Calculated properties

* Ba3Al2S6 (space group C2/c, no. 15), at T = 300 K: r2SCAN+rVV10 cubic forces at classical thermal displacements percent of harmonic 19, four phonon percent of heat carrying phonons scattering 8, tunnelling percent of conductivity 15
* Ba3HfZr2O9 (space group P-3m1, no. 164): r²SCAN nearest neighbours (Hf–O) 2.09 Å, nearest neighbours (Zr–O) 2.10 Å, nearest neighbours (Ba–O) 2.97 Å
* full-Heusler Ni2ZrSn: PBEsol + SOC plasma energy 3.9 eV, root mean square Fermi speed 0.42 ×10⁶ m/s, coupling weighted logarithmic mean phonon energy 8.1 meV, coupling weighted root mean square phonon energy 11 meV, lambda times mean square phonon energy 85 meV², phonon energy below which half of lambda lies 7.7 meV
* Cs3Sr2PaS6 (space group C2/m): r2SCAN+rVV10 rms displacement at 298 K (Pa, a) 0.082 Å, rms displacement at 298 K (Pa, b) 0.081 Å, rms displacement at 298 K (Pa, c) 0.087 Å, rms displacement at 298 K (S, a) 0.106 Å, rms displacement at 298 K (S, b) 0.106 Å, rms displacement at 298 K (S, c) 0.106 Å
* LaRu2Ge2 (space group I4/mmm, no. 139): r²SCAN rms displacement along one axis at 298 K (La) 0.083 Å, rms displacement along one axis at 298 K (Ru) 0.067 Å, rms displacement along one axis at 298 K (Ge) 0.071 Å
* KV5S8 (space group Cm), at 600 K: r²SCAN median free path (heat carriers) 15 nm, median speed (heat carriers) 3.0 km/s, median lifetime (heat carriers) 4.8 ps
* ordered Mg0.5Cd0.5Se0.5S0.5 (space group R3m, no. 160): r²SCAN refractive indices for light polarised (across c) 2.231, refractive indices for light polarised (along c) 2.200
* BaHfGe2O7 (space group C2, no. 5), at T = 600 K: r²SCAN frequency below which heat is carried (50%) 61 cm-1, frequency below which heat is carried (90%) 216 cm-1
* chalcopyrite copper gallium disulfide, at T = 300 K: r²SCAN lattice thermal conductivity (a) 11 W/(m K), lattice thermal conductivity (b) 11 W/(m K), lattice thermal conductivity (c) 12 W/(m K); vs observed: thermal conductivity = 9.3 W/(m K) (295 K)
* Rb2Ba6Sb5HO (space group I4/mcm, no. 140): r2SCAN+rVV10 vibrational free energy (50 K) 22 meV/atom, vibrational free energy (100 K) 14 meV/atom, vibrational free energy (200 K) -17 meV/atom, vibrational free energy (298 K) -59 meV/atom, vibrational free energy (600 K) -231 meV/atom, vibrational free energy (1000 K) -519 meV/atom
* La2MnGaO6 (space group P2_1/c, no. 14), at T = 300 K: r2SCAN+U lattice thermal conductivity (a) 4.7 W/(m K), lattice thermal conductivity (b) 4.1 W/(m K), lattice thermal conductivity (c) 4.3 W/(m K)
* Cu3GeO2(PO4)2 (space group P21/m): r²SCAN (remark: without LO-TO splitting) top optical phonon 1134 cm-1